platinum manganese (Pmma, orthorhombic); LDA; electronic DOS in a window of about ±0.4 eV centered on the Fermi energy 0.745 states/eV per atom; maximum atom-resolved spin moment 3.056 μB; vs observed: MnPt (P4/mmm): ordered moment = 4.3 μB (for Mn, neutron diffraction)
AlGa2PSb2 (I-4m2, tetragonal); r²SCAN; electronic DOS in a window of about ±0.2 eV centered on the Fermi energy 0.358 states/eV per atom
BiAgBaSe3 (P21/m, monoclinic); PBEsol (remark: without LO-TO splitting); highest-frequency Γ mode without LO–TO splitting 159 cm^-1
SrN3Cl (P21/m, monoclinic); vdW-DF-cx; formation energy -1.30 eV atom⁻¹
WRuN (C2/m); PBEsol; formation energy -0.01 eV atom⁻¹
Mn2ZrO6 (P-31m, trigonal), external pressure of 2.5 GPa; r2SCAN+rVV10 (remark: not the ground state); magnetic moment per atom 0.67 μB per atom
SrCuInSe3 (P21/m); PET-OMAD-S+D3(BJ) (machine-learned potential); cell volume per atom 22.7 Å^3/atom
Pb6SSe5 (C2/m), +1% biaxial strain in the (100) plane; PET-OMat-S (machine-learned potential); cell volume per atom 29.8 Å^3/atom
AgBSSe (I212121, orthorhombic); PET-OMat-S (machine-learned potential); Hill shear modulus 27.87 GPa; Hill-averaged Young's modulus 74.88 GPa; highest Gamma-point phonon wavenumber of the calculated cell 636.5 cm^-1; ν_VRH 0.344; v_L (polycrystal) 4.674 km s⁻¹; transverse elastic wave velocity in the polycrystal 2.281 km s⁻¹
CuAlO2 (Pna21); MACE-MPA-0 (machine-learned potential); cell volume per atom 11.4 Å^3/atom; vs observed: CuAlO2 (R-3m): volume = 10.04 Å³/atom (diffraction)
strontium peroxide (C2/c, monoclinic), (001) biaxial strain, ε = -0.75%; LDA; theoretical lowest direct band-gap energy E_dir 3.170 eV
Zr2Nb (Cmcm); OFR2; theoretical band gap 0.00 eV
CuAu-ordered copper indium sulfide; PBEsol; theoretical band gap 0.00 eV; vs observed: CuInS2 (I-42d): band gap = 1.5 eV (optical absorption and thermoreflectance)
MgY2HfO6 (R-3); HSE06; theoretical band gap 6.25 eV
Ni5Mn (Cmmm, orthorhombic); PBEsol; electronic DOS in a window of about ±0.2 eV centered on the Fermi energy 1.168 states/eV per atom; spin polarization ratio near the Fermi energy -19.24 %; Hill shear modulus 105.8 GPa; Hill-averaged Young's modulus 271.5 GPa; maximum atom-resolved spin moment 3.047 μB; ν_VRH 0.284
inverse perovskite PbSr3O, (110) biaxial strain, ε = -2%; r²SCAN; cell volume per atom 26.7 Å^3/atom; vs observed: unstrained PbSr3O (Pm-3m): volume = 27.32 Å³/atom (diffraction)
Bi2Ca2SrBaO (I4mm, tetragonal); PBEsol; formation energy -1.60 eV atom⁻¹
La2ScAg3 (P4/mmm), on the lattice of Ca2ScAg3; HSE06; theoretical band gap 0.00 eV
Au2AgTa3 (C2/m, monoclinic); OFR2; cell volume per atom 17.0 Å^3/atom
CdPt5P (P4/mmm, tetragonal); PBEsol; cell volume per atom 15.4 Å^3/atom
MoHfN2 (Pmmn, orthorhombic); PET-OMat-S (machine-learned potential); cell volume per atom 10.9 Å^3/atom
monocalcium aluminate (P21/m, monoclinic); r2SCAN+D3(BJ); lowest zone-centre optic mode frequency (negative when imaginary) 162.2 cm^-1; average ε_∞ 3.082; polarization-averaged long-wavelength refractive index 1.756; vs observed: CaAl2O4 (P21/c): refractive index = 1.643 (at 589 nm, single value)
La2AuGe (Amm2); PBEsol; formation energy -0.81 eV atom⁻¹
2H-silicon carbide, +1% [11-20] uniaxial strain, lateral dimensions fixed; Tersoff (force field); E(ε) − E(0) 1.628 meV/atom; uniaxial normal stress (compression negative) 5.140 GPa